DFT results

| Compound | Space group | Method | Remark | Incompressibility [GPa] | lab value |
|---|---|---|---|---|---|
| wulfenite (PbMoO4) | I41/a | PBE+D3 | D3 may have made this false | 65 | bulk modulus 67 GPa (scheelite, high-pressure powder x-ray diffraction) |
| Cs2AgBiBr6 | Fm-3m | r2SCANh | - | 25 | bulk modulus 27.3 GPa |